Compound, Symmetry, Case, Functional, Remark, Volume [Å³ per atom], experiment
CaPd2P4, I4/mmm, -, optB86b-vdW, -, 19.0, -
Al3InN3As, Pm, -, DFT-PBEsol, -, 14.1, -
Mo3Nb2Ta, Cmmm, -, DFT-HSE06, -, 16.5, -
B2NP, P-4m2, +2.4% biaxial strain in the (110) plane, GFN1-xTB (tight binding), -, 9.1, -
BiScO4, C2/c, -, DFT-PBEsol, -, 11.8, -
CrCa2SbO6, C2/m, -, DFT-r2SCAN, -, 11.5, -
Cu2YAs2, P-3m1, -, PET-OMat-S (machine-learned potential), -, 18.8, -
Sc3Te2Se, P-3m1, -4.5% uniaxial strain along [0001], optB88-vdW, -, 23.8, -
Ni5SbTe2, I4/mmm, -, r²SCAN+rVV10, -, 16.9, -
WO2, I4/mmm, -, BEEF-vdW, -, 10.2, WO2 (P21/c): volume = 11.09 Å³/atom (diffraction)
ordered Ta0.5Nb0.5Pt4, P4/m, -, HSEsol+SOC, -, 15.1, -
AlPdTe4, P-1, -, PET-OMat-S (machine-learned potential), -, 26.3, -
hexagonal HfB2, -, -, rev-vdW-DF2, -, 9.9, volume = 9.90 Å³/atom (diffraction)
Fe2PbS4, I4/m, -, DFT-HSE06, -, 23.9, -
Rb2CdZrO4, I-4, -, MACE-MPA-0 (machine-learned potential), -, 21.2, -
Al2CdO4, P-42m, -, SevenNet-l3i5 (machine-learned potential), -, 13.6, -
CuAlTe2, I-42d, at 1.5 GPa, DFT-PBEsol, -, 26.2, -
ordered Sc0.75Al0.25N, Pm-3m, pressurized to 20 GPa, WC, -, 9.8, -
ordered YSc0.5In0.5N2, Pmmm, -, PET-MAD-S 1.6 (machine-learned potential), -, 13.4, -
Pt3YB2, P6/mmm, -, PET-OMat-S (machine-learned potential), -, 14.2, -
GaMo2C MAX phase, -, "(0001) biaxial strain, ε = +2%", DFT-PBEsol, -, 13.2, -
ordered K0.5Li0.5CuBr2, I222, uniaxial [010] strain of +1%, CHGNet 0.3.0 (machine-learned potential), -, 28.3, -
AlRbPH, P6_3mc, "(0001) biaxial strain, ε = +3%", DFT (LDA), -, 21.4, -
ZnCuIr2, P4mm, -, MACE-MPA-0 (machine-learned potential), -, 13.7, -
BiSnAu, F-43m, -, MS0, -, 26.3, -
MgIn2Se4, I-42m, -, HISS, -, 28.4, -
BiSbSe3, Pmn21, -, BEEF-vdW, -, 31.1, -
MgHN, Ama2, -, DFT-r2SCAN, -, 9.5, "MgHN (P6/m): volume = 11.87 Å³/atom (300 K, diffraction)"
Ag, -, -, DFT-PBEsol, -, 16.7, "volume = 17.05 Å³/atom (293 K, diffraction)"
Pt3ZrSi2, P6/mmm, -, DFT-HSE06, -, 16.0, -
Co2CaO6, P-31m, uniaxial [11-20] strain of +1.5%, DFT-HSE06, "doubtful: the cells may be in different spin or electronic states, so their differences needn't come from the stated change", 11.3, -
dhcp Pd, P6_3/mmc, -, EAM (force field), -, 14.7, Pd (Fm-3m): volume = 14.71 Å³/atom (diffraction)